First-principles data

W2VSe4Te2 in P3m1, -1% biaxial strain in the (0001) plane; HSE06+D3(BJ) (remark: doubtful); theoretical Eg 0.3 eV
Ca2SnO4 in Pbam, (100)-plane biaxial strain: +3%; DFT-LDA; theoretical Eg 2.6 eV [experiment: unstrained Ca2SnO4 (Pbam): band gap = 5.05 eV]
Y2NOCl in P3m1; PBEsol+U; theoretical Eg 2.7 eV
AgCuMgSiSe4 in I-4; optPBE-vdW; theoretical Eg 0.6 eV
SrCa3Ag4 in P3m1, on the lattice of SrCa3Cu4; r²SCAN; theoretical Eg 0.0 eV
AuCuF6 in R-3; r2SCAN+D3(BJ) (remark: doubtful: the gap is so narrow that the bands may be crossed or inverted); theoretical Eg 0.1 eV
Ba3GeO in Pm-3m; HSE; theoretical Eg 0.0 eV [experiment: Ba3GeO (orthorhombic inverse perovskite, Pnma): band gap = 0.58 eV (ceramic, 300 K, diffuse reflectance)]
Ni3In2Se2 shandite, (0001)-plane biaxial strain: +1%; PBEsol+DMFT; theoretical Eg 0.0 eV